Computed values

compound & symmetry & system & experiment & theory & result \\
\hline
PdSbPo & P213 & - & - & r2SCAN+rVV10 & formation enthalpy -0.30 eV/atom \\
K2NaBP2 & C2/m & - & - & r2SCAN+rVV10 & highest value of the Brillouin figure n⁷p²/(ρv) 1360.1 10⁻⁹ m² s/kg; mean refractive index change per unit pressure 17.34 10⁻³ per GPa; maximum stress-optic coefficient 101.9 per TPa; maximum acousto-optic figure of merit M2 for longitudinal waves 32.2 10⁻¹⁵ s³/kg \\
SrPo6Te2 & P4/nmm & - & - & DFT (r2SCAN) & formation enthalpy -0.42 eV/atom \\
LiBiTe2 & P4mm & - & - & DFT (r2SCAN) & net magnetization 0.00 μB/atom \\
MgSbAsO6 & P312 & - & - & hybrid DFT (HSE06) & computed minimum direct band gap 4.89 eV; theoretical density 5.41 g/cc; signed distance to the hull of all other phases (positive above) 55 meV/atom \\
Sr2TiO4 & P4/mmm & - & Sr2TiO4 (I4/mmm): formation enthalpy -2288 kJ/mol (298 K, Kubaschewski's thermochemical tables) & DFT (r2SCAN) & formation enthalpy -3.32 eV/atom \\
YAuSi & P6_3/mmc & - & YAuSi (P63mc): volume 20.03 Å³/atom (diffraction) & DFT (PBE) & volume per atom 20.9 A^3/atom \\
LiAl3 & P6_3/mmc & - & - & DFT (PBEsol) & computed energy gap 0.00 eV \\
BiAlO3 & Amm2 & - & - & DFT (r2SCAN) & volume per atom 11.2 A^3/atom \\
LaBiS3 & Pnma & - & - & DFT (r2SCAN) & formation enthalpy -1.46 eV/atom \\
CuAl & Pm-3m & - & CuAl (body-centered orthorhombic): density 5.13 g/cm³ & DFT (r2SCAN) & theoretical density 5.82 g/cc; signed distance to the hull of all other phases (positive above) 69 meV/atom; atomization energy per atom 3.91 eV/atom; total density of states (TDOS) at EF 0.26 per eV per atom \\
AuI & P4/nmm & - & AuI (P42/ncm): density 8.25 g/cm³ (293 K, pycnometry) & HSE06+D3 & computed minimum direct band gap 0.90 eV; theoretical density 9.73 g/cc; signed distance to the hull of all other phases (positive above) 124 meV/atom \\
Th3Si3Br2 & C2/m & - & - & r2SCAN+rVV10 & largest principal plasma frequency 3.13 eV; middle plasma frequency divided by the lowest 2.4 \\
CaPO3F & C2/m & - & - & DFT (r2SCAN) & theoretical density 2.96 g/cc; atomization energy per atom 5.55 eV/atom \\
In2(BF4)F & P-1 & gap: G0W0 & - & the Bethe-Salpeter equation (on r2SCAN's bands) & Bethe-Salpeter binding energy Eb of the first singlet exciton 0.800 eV; energy of the first bright exciton relative to the lowest singlet exciton 0.000 meV; splitting between the lowest singlet and the first non-dark singlet 0.000 meV; first bright exciton's total oscillator strength 2.41 per nm³; oscillator strength f of the lowest-energy bright exciton, maximized over light polarization 7.2 per nm³; ΔEST 715.2 meV \\
BaCu4As2 & Cmmm & - & - & r2SCAN+rVV10 & theoretical density 7.08 g/cc; signed distance to the hull of all other phases (positive above) 22 meV/atom; atomization energy per atom 3.98 eV/atom; total density of states (TDOS) at EF 0.39 per eV per atom \\